DFT results

## Nb₃Au₂ [I4/mmm], -2.4% biaxial strain parallel to (001)
DFT-LDA results
average volume per atom: 16.7 Å3/atom
measured: unstrained Nb3Au2 (I4/mmm): volume 17.34 Å³/atom (diffraction)

## As₄Se₅ [P2₁/m], at 3 gigapascals
HSE06+D3(BJ) results
average volume per atom: 23.2 Å3/atom